At the GGA-PBEsol level, TiNbCo6 [Fm-3m] shows an energy of formation of -0.25 eV/atom.
According to GGA-PBEsol, CoRh3P4S4 [#146] has an energy of formation of -0.79 eV/atom.
At the HSE level, SnPtO4 [I41md] shows an energy of formation of -1.12 eV/atom.
According to PET-OMAD-S (machine-learned potential), ZrTaSi [#139] has an energy of formation of -0.77 eV/atom.
At the vdW-DF2 level, Cu5Hg2Al [#139] (remark: doubtful: it relaxed to a cell whose proportions differ from the given one's by over 8%) shows an energy of formation of -0.04 eV/atom.
In the lab, VAl3 (I4/mmm) shows a formation enthalpy of -111 kJ/mol (at 298 K, by calorimetry). According to optPBE-vdW, D022 VAl3 [I4/mmm] has an energy of formation of -0.29 eV/atom.
According to r²SCAN, UAgSn [P63/mmc] has an energy of formation of -0.14 eV/atom.
At the MACE-MPA-0+D3(BJ) (machine-learned potential) level, CdMnS2 [#8] shows an energy of formation of -0.67 eV/atom.
At the r²SCAN level, Hf2N [P42/mnm] (remark: doubtful) shows an energy of formation of -1.35 eV/atom.
According to GGA-PBEsol, Al2B4NAs5 [#8] has an energy of formation of -0.03 eV/atom.
According to MS-B86bl, TaPd6Zn [P4/mmm] (remark: doubtful: it includes the strain energy of another functional's geometry) has an energy of formation of -0.50 eV/atom.
At the HSE level, ordered Cd0.6Zn0.4S0.2Te0.8 [#8] shows an energy of formation of -0.63 eV/atom.
According to r²SCAN, KAgO2 [C2/c] has an energy of formation of -0.80 eV/atom.
At the r²SCAN level, Hf3InN [Pm-3m] shows an energy of formation of -0.84 eV/atom.
At the GAM level, Tl5AgO2Te [#123] shows an energy of formation of -0.26 eV/atom.
At the r2SCAN+rVV10 level, Ca6IrO [#162] shows an energy of formation of -0.73 eV/atom.
According to HSE, Y4Ag3Hg [P4/mmm] (remark: doubtful: it includes the strain energy of another functional's geometry) has an energy of formation of -0.42 eV/atom.
According to rev-vdW-DF2, Na2AsGeH [#11] has an energy of formation of -0.26 eV/atom.
At the r2SCAN+rVV10 level, Co4NiVS8 [#160] (remark: doubtful: it includes the strain energy of another functional's geometry) shows an energy of formation of -0.73 eV/atom.
At the r²SCAN level, Co3Pt4Cu5 [#156] shows an energy of formation of 0.03 eV/atom.
According to HSE06+D3(BJ), Nb3TeSe5 [#8] (remark: doubtful: it includes the strain energy of another functional's geometry) has an energy of formation of -0.86 eV/atom.
According to MACE-MPA-0 (machine-learned potential), VNb2CN2 [P-3m1] has an energy of formation of -0.83 eV/atom.
At the r²SCAN level, FeCo4Pt6Rh [Pmm2] (remark: doubtful: it includes the strain energy of another functional's geometry) shows an energy of formation of -0.16 eV/atom.
At the HSE level, IrNi6Ag [P4/mmm] shows an energy of formation of 0.08 eV/atom.